Simulation summary

intermetallic CaNbPt (F$\bar{4}$3m, cubic)
functional: r2SCAN
solar absorptance α$_{s}$ (flat surface): 45 %
plasmonic quality factor −ε$_{1}$/ε$_{2}$ at 633 nm: 0.27
reflectance at 633 nm: 55 %
visible light transmittance of a film 10 nm thick: 34 %

ZnHfS3 (Cmc21)
functional: r2SCAN+rVV10
density: 5.27 g/cc
energy above the convex hull of competing phases: 108 meV atom⁻¹
cohesive energy: 4.88 eV per atom

platinum indium silicide Pt$_{5}$InSi (P4/mmm, tetragonal)
functional: r2SCAN
r2SCAN square-wire resistivity ρ (w = 8 nm, T = 300 K): 30.3 μΩ cm

NaTlSe (P4/nmm)
functional: r2SCAN
mean atomic volume: 28 Å3/atom

lanthanum ruthenium gallium hydride LaRu$_{2}$Ga$_{2}$H (P4/mmm, tetragonal)
functional: anisotropic Eliashberg theory in PBEsol
anisotropic Eliashberg T$_{c}$: 16.4 K

NbI$_{3}$Cl$_{2}$ (Imm2, orthorhombic)
functional: r2SCAN+rVV10
net spin moment: 0.0 μ_B/atom

Ca$_{5}$Sb$_{2}$O$_{2}$ (P4/mmm, tetragonal)
functional: r2SCAN+rVV10
electron DOS mass: 0.33 mₑ
smallest principal value of the conduction-band effective mass tensor: 0.13 mₑ
electron effective mass in the heaviest direction: 0.59 mₑ
CB to CB+1 separation ΔE at the CBM k-point: 0.44 eV
hole density-of-states effective mass: 0.72 mₑ
smallest principal effective mass of holes: 0.24 mₑ

Cu3SbSe4 (I-42m)
functional: HSE06
formation enthalpy: -0.3 eV per atom
experiment: formation enthalpy -178.6 kJ/mol (298 K, EMF)

Li2PdPt (P-6m2)
functional: r2SCAN, for the best-conducting or the mean polarisation
lowest plasmon energy (best-conducting or mean polarization): 8.23 eV

CaHo3Ni4B16 (I4mm)
functional: PBEsol
formation enthalpy: -0.6 eV per atom

monoclinic NiP$_{2}$ (C2/c, monoclinic)
functional: PBEsol
density: 4.70 g/cc
experiment: density 4.62 g/cm³

calcium gallium chloride CaGa$_{2}$Cl$_{6}$ (R$\bar{3}$, rhombohedral)
functional: HSE06, on the structure from r2SCAN+rVV10
ion-clamped dielectric constant from the HSE06 hybrid functional: 2.83

Zr$_{3}$O$_{4}$F$_{4}$ (I$\bar{4}$2m, tetragonal)
functional: r2SCAN
calculated band-gap energy: 4.8 eV

OsB (P-6m2)
functional: r2SCAN
room-temperature resistivity: 8 μΩ cm

GeS (P6$_{3}$mc, hexagonal)
functional: r2SCAN
low-frequency dielectric constant: 8
experiment: GeS (Pnma): static permittivity 25.1 (along c)

In$_{2}$TeBr (R$\bar{3}$m, rhombohedral)
functional: r2SCAN+rVV10
formation enthalpy: -0.5 eV per atom

β-TeO$_{2}$
functional: r2SCAN
high-frequency dielectric constant ε$_{∞}$ (r2SCAN): 4.55
experiment: TeO2 (alpha, tetragonal paratellurite, P41212): electronic permittivity 5.38 (single crystal, along c, 300 K, FT-IR reflectance)

thorium magnesium germanide ThMg$_{2}$Ge$_{2}$ (P$\bar{3}$m1, trigonal)
functional: r2SCAN+rVV10
electron effective mass m*: 0.24 mₑ

Ti$_{2}$Cu$_{2}$SiP (Pmc2$_{1}$, orthorhombic)
functional: linear response in r2SCAN
electron-phonon mass enhancement parameter λ: 0.29

intermetallic Pt$_{7}$Al (Fm$\bar{3}$m, cubic)
functional: r2SCAN
net spin moment: 0.0 μ_B/atom

BeGeN$_{2}$ (P$\bar{4}$m2, tetragonal)
functional: HSE06
calculated direct gap E$_{g}$^dir: 4.34 eV
density: 4.98 g/cc
energy above the convex hull of competing phases: 8 meV atom⁻¹
experiment: BeGeN2 (Pmc21): band gap 4.9 eV (powder, diffuse reflectance)

CaScAl4 (R-3m)
functional: anisotropic Eliashberg theory in PBEsol
anisotropic Eliashberg T$_{c}$: 0.0 K

lanthanum telluride LaTe$_{5}$ (P4/nmm, tetragonal)
functional: r2SCAN+rVV10
net spin moment: 0.0 μ_B/atom

BeSnF4 (C2/c)
functional: r2SCAN+rVV10
formation enthalpy: -2.9 eV per atom

KBa2Au3 (P-3m1), wavelength: 633, thickness: 10
functional: PBE
lowest principal plasma energy: 3.60 eV
reflectance at 633 nm: 26 %
plasmonic quality factor −ε$_{1}$/ε$_{2}$ at 633 nm: 0.11
CIELAB L*: 48
a* (redness/greenness): 16
b* color value (+ yellow, − blue): -23

lanthanum scandium oxide LaScO$_{3}$ (Imma, orthorhombic)
functional: r2SCAN
net spin moment: 0.0 μ_B/atom

SrPaPd2P2 (P-3m1)
functional: r2SCAN
density: 8.01 g/cc
cohesive energy: 5.01 eV per atom
total density of states (TDOS) at E$_{F}$: 0.163 per eV per atom

silver telluride AgTe$_{2}$ (P2$_{1}$/c, monoclinic)
functional: r2SCAN+rVV10
net spin moment: 0.0 μ_B/atom

Be(OH)$_{2}$ (P2$_{1}$2$_{1}$2$_{1}$, orthorhombic)
functional: the Bethe-Salpeter equation for an X-ray absorption spectrum (on r2SCAN's bands)
BSE absorption cross-section at the first Be K-edge peak: 8.300 Mb

MgBiSb2 (P4/mmm)
functional: r2SCAN+rVV10
mean atomic volume: 28 Å3/atom

Mg₃AsBr₃ perovskite
functional: r2SCAN
high-frequency dielectric constant ε$_{∞}$ (r2SCAN): 4.95

ThSiTe (Cmmm)
functional: r2SCAN+rVV10, harmonic
min ω$_{opt}$(Γ) (r2SCAN, < 0 if imaginary): -152 1/cm
frequency of the top phonon branch at Γ at the r2SCAN level, ignoring LO-TO splitting: 312 1/cm
min. cell-doubling phonon freq. (r2SCAN, imaginary as negative): -152 1/cm
r2SCAN+vdW most imaginary phonon frequency (negative, or 0 if there are no imaginary modes): -152 1/cm
highest r2SCAN phonon frequency: 316 1/cm